| Compound | Symmetry | Case | Method | Remark | Mean atomic volume [A^3/atom] | observed |
|---|---|---|---|---|---|---|
| Sc5PdZn4 | P4/mmm | - | r2SCAN | - | 18 | - |
| face-centered cubic molybdenum | - | - | LDA | - | 15 | Mo (Im-3m): volume 15.59 Å³/atom (diffraction) |
| Ga2AlAsP2 | #20 | - | PBEsol | - | 21 | - |
| Rb4CdZnSn2 | #12 | - | MACE-MPA-0 (machine-learned potential) | - | 41 | - |
| carbon tetrafluoride (CF4) | #36 | - | PBEsol+D3 | - | 12 | CF4 (C2/c): volume 13.28 Å³/atom (diffraction) |
| C15H30InN3O3S3 | P-1 | - | rVV10 | doubtful: the cell isn't fully relaxed | 10 | - |
| C6H6 | Pbca | +0.75% biaxial strain in the (010) plane | HSE06+D3(BJ) | - | 10 | unstrained C6H6 (Pbca): volume 10.30 Å³/atom (150 K, diffraction) |
| Ti2NbB4 | Immm | - | PBEsol | - | 10 | - |
| Mo3RuCN | #44 | - | MACE-MPA-0 (machine-learned potential) | - | 12 | - |
| C3H12GaN | #160 | - | rVV10 | - | 9 | volume 9.78 Å³/atom (150 K, diffraction) |
| U3RuRh2Sn3 | #174 | under biaxial strain of +1.5% in the (0001) plane | BEEF-vdW | - | 22 | - |
| In6AlSb7 | R3m | +2% uniaxial strain along [0001] | PBEsol | - | 34 | - |